| formula | space group | case | theory | calculated min. direct gap [eV] | experimental value |
|---|---|---|---|---|---|
| anhydrite (CaSO₄) | - | - | HSE06@PBE | 8.610 | - |
| Mn2HfTiO6 | R3 | +0.5% biaxial strain in the (0001) plane | DFT (PBEsol) | 0.991 | - |
| HfS₂ | P4₂/mnm | - | DFT (r2SCAN) | 0.629 | - |
| HfGeSiO₆ | P2 | - | hybrid DFT (HSE06) | 6.363 | - |
| Ge₅SeTe₄ | I4/mmm | - | revTPSS | 0.242 | - |
| Al8AsPSb6 | Amm2 | +3.6% shear strain between [001] and [100] | mBJ | 1.373 | - |
| AlGaAs₂ | Pmn2₁ | - | WC | 0.978 | - |
| PbMgSeTe | P3m1 | - | GW (G₀W₀@PBE) | 1.941 | - |
| AlBN₂ | P3m1 | (0001) plane strained biaxially by +3% | DFT (PBE) | 4.373 | - |
| rutile TiO2 | P42/mnm | +2.4% biaxial strain in the (100) plane | r2SCAN0 | 4.407 | unstrained TiO2 (rutile, P42/mnm): smallest direct gap 3.2 eV |
| PdBr₂ | C2/c | - | GW (G₀W₀@LDA) | 1.989 | - |
| Ga₂TeSe | - | 2D sheet, uniaxial ε = +1% along the shortest lattice translation | HSE06@PBE | 1.787 | - |
| Al4As3Sb | Cm | +1% biaxial strain in the (010) plane, other dimensions held | HSE06@PBE | 1.485 | - |
| SiGe₇ | P4̄3m | (111) plane strained biaxially by -0.8% | hybrid DFT (HSE06) | 1.057 | - |
| Sc₃GaN₄ | C2/m | at 6 GPa | revPBE | 1.337 | - |
| RbLiTa₂O₆ | R32 | with the lattice vectors of KLiTa₂O₆ | DFT (PBEsol) | 2.474 | - |
| SnGeSb4S8 | Cm | - | HSE06@PBE | 0.817 | - |
| bixbyite In2O3 | Ia-3 | - | HSE06@PBE | 2.284 | optical gap 3.75 eV (undoped) |
| K5AgS3 | P-62m | +3% biaxial strain in the (0001) plane | HSE06@PBE | 2.076 | - |
| YNbO₄ | P2₁/c | (100) plane strained biaxially by -1% | HSE06@PBE | 4.167 | unstrained YNbO4 (C2/c): band gap 4.1 eV (powder, absorption edge and luminescence excitation) |
| AlSbO₃ | Pm3̄m | - | hybrid DFT (HSE06) | 1.959 | - |
| SiGeP2O | P21 | +1.5% biaxial strain in the (010) plane, other dimensions held | DFT (PBEsol) | 1.336 | - |
| Cd2Be2S3Se | Pmm2 | - | DFT (PBE) | 1.583 | - |
| tetragonal perovskite PbTiO₃ | - | -1.5% axial strain in the [110] direction | DFT (PBE) | 2.823 | - |